Simulation summary

LDA run on InAl5AsSb5 in P3m1 finished: volume = 28.6 Å³ per atom
HSE06+D3 run on C4H4I2 in P-1 finished: volume = 17.6 Å³ per atom [observed: volume 16.56 Å³/atom (90 K, diffraction)]